With DFT-PBE, we obtain for InNbO4 (space group Cmc2_1) a calculated lowest direct band-gap energy E_dir of 2.455 eV.
Experiment gives ZnS (P63mc) a volume of 19.81 Å³/atom (4-layer polytype, diffraction). With DFT (LDA), we obtain for 4H-ZnS an atomic volume of 18.6 Å³ per atom.